When Co2(CN2)3 in #12 is calculated with r2SCAN+rVV10, the magnetic moment is 0.00 μB per atom.

We ran r2SCAN meta-GGA on Mn4Ir4P in #129 and found that its volume is 13.9 Å³ per atom.

When rock-salt SrTe in Fm-3m is calculated with DFT (PBE), the volume is 37.9 Å³ per atom.

When fergusonite lanthanum niobate is calculated with DFT (PBEsol), the density is 6.03 g/cm³. In experiments on it, the density is 5.906 g/cm³ (monoclinic, powder, X-ray density, XRD unit cell).

When Na2MgC4 in #115 is calculated with r2SCAN meta-GGA, the density is 1.35 g/cm³, the energy above competing phases is 190 meV/atom and the cohesive energy is 4.71 eV/atom.

When Mn3SiC in #140 is calculated with DFT-LDA, the density is 6.93 g/cm³ and the states at Fermi level is 0.62 per eV per atom.

When NaMnSe2 in #6 is calculated with r2SCAN meta-GGA, the volume is 25.1 Å³ per atom.

We ran DFT (PBE) on L21 ErCu2In and found that its density is 9.43 g/cm³, its energy above competing phases is 26 meV/atom and its states at Fermi level is 0.36 per eV per atom.

We ran DFT (PBE) on La2YbO4 in R-3m and found that its density is 7.50 g/cm³, its energy above competing phases is 101 meV/atom and its cohesive energy is 6.39 eV/atom.

When Al3BN4 in #31 is calculated with r2SCAN meta-GGA, the density is 3.35 g/cm³, the energy above competing phases is 172 meV/atom and the cohesive energy is 5.91 eV/atom.

When SrCaF4 in #166 (gap: HSE06, wavelength: 589, thickness: 500) is calculated with an independent-particle absorption spectrum (r2SCAN, shifted to HSE06's gap), the Abbe number is 105.9.

When magnesium aluminum hydride in #12 is calculated with G0W0 with the Bethe-Salpeter equation (from r2SCAN) (remark: estimated for the indirect exciton, with the direct one at 5.29 eV), the calculated optical gap by G0W0 and the Bethe-Salpeter equation is 5.02 eV.

We ran r2SCAN+U on NbV3O6 in #155 and found that its density is 5.26 g/cm³ and its energy above competing phases is 22 meV/atom.

We ran DD-r2SCANH on spinel silicon nitride and found that its excess of the least direct gap over the band gap by DD-r2SCANH is 0.03 eV.

We ran r2SCAN meta-GGA on LiGe2N3 in #36 and found that its calculated band gap is 1.14 eV. Experimentally, LiGe2N3 (Cmc21) has a band gap of 4.16 eV.

We ran r2SCAN meta-GGA on MgAs2O6 in #162 and found that its density is 5.00 g/cm³, its energy above competing phases is -49 meV/atom and its cohesive energy is 4.49 eV/atom.

When KTi2F7 in C2/c is calculated with r2SCAN+U, the magnetic moment is 0.20 μB per atom.

We ran r2SCAN+U on V7O15 in #12 and found that its formation energy is -2.35 eV per atom.

We ran r2SCAN meta-GGA on Ta4C2N in #194 and found that its magnetic moment is 0.00 μB per atom.

When CaEuNH in R-3m is calculated with BEEF-vdW, the volume is 17.2 Å³ per atom.

When Na2LiBiO4 in #13 is calculated with r2SCAN meta-GGA (remark: the crystal is unstable), the energy to give off O2 is 1.70 eV per molecule.

We ran a study of an altermagnet's splitting in HSE06 (with r2SCAN's k-mesh correction) on SrCu2(BO3)2 in I-42m (remark: from a coarse k-mesh) and found that its mean altermagnetic splitting in HSE06 is 0.005 eV.

When Ca2ReC2 in Pnma is calculated with r2SCAN meta-GGA, the calculated band gap is 0.00 eV.

We ran DFT (PBE) on Mn3W2O12 in #147 and found that its largest atomic moment is 2.30 μB, its magnetisation is 0.17 T and its lead of parallel spins over the best other order is -32 meV per magnetic atom.